crystal, symmetry, case, theory, average volume per atom [Å^3/atom], lab value
A15 SnTa3, -, "biaxial ε_∥ = -2%, (110) plane", r2SCAN, 18.3, unstrained SnTa3 (Pm-3n): volume = 18.36 Å³/atom (diffraction)
Cu4Cd3GeBi4, P-43m, -, vdW-DF3-opt1, 22.0, -
S2Sb2Te, I4/mmm, -, r2SCAN, 25.7, -
C7H5Br2NO2, P-1, -1% axial strain in the [010] direction, rVV10, 11.9, "unstrained C7H5Br2NO2 (P-1): volume = 12.35 Å³/atom (293 K, diffraction)"
TaMo7, P4/mmm, -, PET-MAD-S 1.6 (machine-learned potential), 16.0, -
Bi10La6NbZr, P-31m, -, PBEsol, 29.0, -
La2Cd2Ge, Cmcm, -0.75% uniaxial strain along [100], MACE-MPA-0 (machine-learned potential), 28.4, -
Au4K4PbSn, C2, -, PET-MAD-S 1.6 (machine-learned potential), 30.1, -
RbCuWO4, I-4, +3% biaxial strain in the (001) plane, CHGNet 0.3.0 (machine-learned potential), 21.4, -
F6HgIr, R-3, -, PBEsol, 14.4, -
BiCaPSr2, P4/mmm, under 6 GPa pressure, r2SCAN, 31.6, -
Pd3Se4, C2/m, -1.5% uniaxial strain along [100], PET-MAD-S 1.6 (machine-learned potential), 19.7, -
CoIr2NiSi2, P3m1, -, PET-OMat-S (machine-learned potential), 12.4, -
Rh3W, P63/mmc, -, r2SCAN, 14.1, volume = 14.00 Å³/atom (diffraction)
Ir3V2Zn, P4/mmm, under 4.5 GPa pressure, vdW-DF2, 14.8, -
Fe2CoPd3Ni2, R3m, -, PBEsol, 12.4, -
beta-cristobalite silicon(IV) oxide, I-42d, -, PBEsol, 15.2, "SiO2 (P3221): volume = 12.56 Å³/atom (298 K, diffraction)"
Nb5P, Cmmm, -, PBEsol, 16.4, -
MoRu5, Cmmm, -, LDA, 13.4, -
C10H14N4O3, P-1, under 2 GPa pressure, LDA, 7.8, "C10H14N4O3 (P-1) at ambient pressure: volume = 9.83 Å³/atom (298 K, diffraction)"
Bi2Nb6Zn, P-62m, -, PET-MAD-S 1.6 (machine-learned potential), 19.6, -
CSiTiW, R3m, -, r2SCAN, 13.1, -
AsInNa, C2/m, "biaxial ε_∥ = +0.5%, (001) plane", PET-MAD-S 1.6 (machine-learned potential), 25.1, -
Cd3Hg3S3Se2Te, Cm, -, PBEsol, 27.5, -
B2CLa, R-3m, -, HSE06, 12.8, -
Sn7Ge7Si2, P3m1, -2% biaxial strain in the (10-10) plane, PET-MAD-S 1.6 (machine-learned potential), 27.2, -
δ-tantalum(III) nitride, -, under 2.5 GPa pressure, r2SCAN, 10.5, TaN (P6/mmm) at ambient pressure: volume = 11.28 Å³/atom (diffraction)
CsPb2Rb3Sn2, Pm, -, LDA, 39.8, -
C6H5I2N, P212121, "biaxial ε_∥ = -1%, (010) plane", r²SCAN+D3(BJ)-ATM, 14.4, "unstrained C6H5I2N (P212121): volume = 14.58 Å³/atom (200 K, diffraction)"
HfZrAg, I4mm, -, N12, 20.5, -
As2BIn2P, Imm2, -, PBEsol, 21.7, -
BaP2Zn2, P-3m1, -, PET-OMAD-S (machine-learned potential), 21.4, BaP2Zn2 (I4/mmm): volume = 21.37 Å³/atom (diffraction)